{"formula": "B2 KCl", "sg": "Pm3̄m", "case": "S on the Cl site (SCl), 1 in 16", "xc": "DFT-r2SCAN", "lattice constant a [Å]": 3.776, "mean distance from the doped site to its 8 nearest neighbours [Å]": 3.295, "change in volume per atom [%]": 0.613}
{"formula": "NbYBe₂Si₂", "sg": "P3̄m1", "case": "under +2% of biaxial strain in the (0001) plane (on the ordered crystal's own axes)", "xc": "DFT-PBEsol", "lattice constant a [Å]": 3.797, "lattice constant c [Å]": 7.215}
{"formula": "TiO2", "sg": "Fd-3m", "xc": "DFT-PBEsol", "lattice constant a [Å]": 8.344}
{"formula": "VInC₂", "sg": "R3m", "case": "P on the C site (P_{C}) (next to 1 In and 3 V), 7.14% P", "xc": "DFT-PBEsol", "lattice constant a [Å]": 3.454, "lattice constant c [Å]": 16.41, "mean distance from the doped site to its 4 nearest neighbours [Å]": 2.406, "change in volume per atom [%]": 3.615}
{"formula": "ordered Ga₀.₂Al₀.₈Sb", "sg": "Cm", "case": "S on the Sb site (SSb) (next to 4 Al), 1 in 15", "xc": "DFT-r2SCAN", "lattice constant a [Å]": 7.489, "lattice constant b [Å]": 21.64, "lattice constant c [Å]": 4.365, "mean distance from the doped site to its 4 nearest neighbours [Å]": 2.504, "change in volume per atom [%]": -1.689}
{"formula": "trigonal Te", "sg": "P3₁21", "case": "substitutional Se atom (SeTe), 1 in 27", "xc": "PBE+D3(BJ)", "lattice constant a [Å]": 4.347, "lattice constant c [Å]": 5.939, "mean distance from the doped site to its 2 nearest neighbours [Å]": 2.688, "change in volume per atom [%]": -1.261}
{"formula": "NbTaK₂O₆", "sg": "Fm3̄m", "xc": "DFT-PBEsol", "lattice constant a [Å]": 7.976, "density [g/cm³]": 5.864, "mean distance to the nearest neighbour [Å]": 2.158, "mean distance from K to its 12 nearest neighbours [Å]": 2.820}
{"formula": "wurtzite AlP", "xc": "DFT-PBE", "lattice constant a [Å]": 3.888, "lattice constant c [Å]": 6.382, "density [g/cm³]": 2.304, "mean distance to the nearest neighbour [Å]": 2.382, "mean distance from Al to its 4 nearest neighbours [Å]": 2.385, "observed": "AlP (cubic, F-43m): density = 2.4 g/cm³ (300 K)"}
{"formula": "ordered Si₂.₅Ge₀.₅N₄", "sg": "I4̄", "case": "In on the Si site (InSi) (site 2 of 2), 20% In", "xc": "DFT-r2SCAN", "lattice constant a [Å]": 6.660, "lattice constant c [Å]": 6.836, "mean distance from the doped site to its 4 nearest neighbours [Å]": 2.041, "change in volume per atom [%]": 10.26}
{"formula": "MnP-type PtSi", "xc": "DFT-PBE", "lattice constant a [Å]": 5.657, "lattice constant b [Å]": 3.636, "lattice constant c [Å]": 5.978, "observed": "a = 5.61, b = 3.6, c = 5.95 Å (powder, X-ray diffraction, on the paper's own axes)"}
{"formula": "ordered Ga₀.₅Al₀.₅", "sg": "C2/m", "xc": "DFT-PBEsol", "lattice constant a [Å]": 9.669, "lattice constant b [Å]": 2.932, "lattice constant c [Å]": 4.821}
{"formula": "Cd2ZnS2Se", "sg": "Imm2", "xc": "DFT-PBE", "lattice constant a [Å]": 4.112, "lattice constant b [Å]": 4.146, "lattice constant c [Å]": 17.73}